Computed values

With r2SCAN+D3(BJ), we obtain for SiSTe (R-3m) (+0.75% biaxial strain in the (0001) plane) an atomic volume of 22.8 A^3/atom.

Calculations on GaB$_{3}$N$_{4}$ (P$\bar{4}$3m, #215) with mBEEF yield an atomic volume of 7.1 A^3/atom.

With PET-MAD-S 1.6 (machine-learned potential), we obtain for Tl$_{4}$InBr$_{3}$I$_{2}$ (C2/m, #12) an atomic volume of 39.8 A^3/atom.

Calculations on CsLi$_{2}$F$_{3}$ (cesium lithium fluoride) (I4/mmm, #139) with PET-MAD-S 1.6 (machine-learned potential) yield an atomic volume of 13.4 A^3/atom.

With PET-MAD-S 1.6 (machine-learned potential), we obtain for ScIrCu6 (Fm-3m) an atomic volume of 12.8 A^3/atom.

Calculations on Cs$_{2}$YbCl$_{4}$ (cesium ytterbium chloride) (I4/mmm, #139) with HSE (remark: doubtful) yield an atomic volume of 37.1 A^3/atom.

Calculations on intermetallic CaZr$_{2}$Pt$_{3}$ (P4/mmm, #123) with GGA-PBEsol yield an atomic volume of 19.6 A^3/atom.

Calculations on SrLaAsS (R3m, #160) with r2SCAN+SOC yield an atomic volume of 29.1 A^3/atom.

Calculations on InGa$_{4}$N$_{2}$As$_{3}$ (R3m, #160) (at 6 GPa) with optPBE-vdW yield an atomic volume of 18.6 A^3/atom.

With PBE0+SOC, we obtain for ordered In$_{0.25}$Al$_{0.75}$Bi (Cm, #8) an atomic volume of 33.6 A^3/atom.

With vdW-DF, we obtain for ZrSn$_{2}$S$_{6}$ (zirconium tin sulfide) (R$\bar{3}$, #148) an atomic volume of 25.9 A^3/atom.

With MS1, we obtain for full-Heusler ScCo$_{2}$Sn (under biaxial strain of +1.5% in the (001) plane) an atomic volume of 15.3 A^3/atom. As measured, unstrained ScCo2Sn (Fm-3m) has a volume of 14.81 Å³/atom (diffraction).

Calculations on Al$_{4}$CO$_{4}$ (Cmc2$_{1}$, #36) with PET-MAD-S 1.6 (machine-learned potential) yield an atomic volume of 12.4 A^3/atom. In the lab, it shows a volume of 12.46 Å³/atom (diffraction).

With PET-OMat-S+D3(BJ) (machine-learned potential), we obtain for Li2YLuSeS3 (Pm) an atomic volume of 19.6 A^3/atom.

With GGA-PBEsol, we obtain for double perovskite LiLa$_{2}$RuO$_{6}$ (remark: not the ground state) an atomic volume of 12.0 A^3/atom. In the lab, it shows a volume of 12.20 Å³/atom (diffraction).

With r2SCAN+rVV10, we obtain for intermetallic Pt$_{2}$Au (Fd$\bar{3}$m, #227) an atomic volume of 16.8 A^3/atom.

With GGA-PBEsol, we obtain for intermetallic TaWIr$_{6}$ (P$\bar{6}$m2, #187) an atomic volume of 14.5 A^3/atom.

Calculations on KNa$_{2}$Sb (potassium sodium antimonide) (Fm$\bar{3}$m, #225) (under biaxial strain of -1.6% in the (001) plane) with PET-MAD-S 1.6 (machine-learned potential) yield an atomic volume of 27.9 A^3/atom.

With GGA-PBEsol, we obtain for Ca$_{3}$PbS$_{4}$ (calcium lead sulfide) (P4/mmm, #123) (at 6 GPa) an atomic volume of 21.5 A^3/atom.

Calculations on monoclinic Ga2SeSTe (Cc) with DFT-LDA yield an atomic volume of 25.8 A^3/atom.

Calculations on ordered In$_{0.5}$Ga$_{0.5}$P (R3m, #160) with HSE yield an atomic volume of 23.0 A^3/atom.

With rVV10, we obtain for Hf$_{2}$ZrSnSe$_{8}$ (hafnium zirconium tin selenide) (P3m1, #156) an atomic volume of 26.2 A^3/atom.

Calculations on intermetallic TiV$_{2}$Mo (F$\bar{4}$3m, #216) with MS0 yield an atomic volume of 14.6 A^3/atom.

With TPSS, we obtain for intermetallic MgNbZn$_{2}$ (Fm$\bar{3}$m, #225) an atomic volume of 16.0 A^3/atom.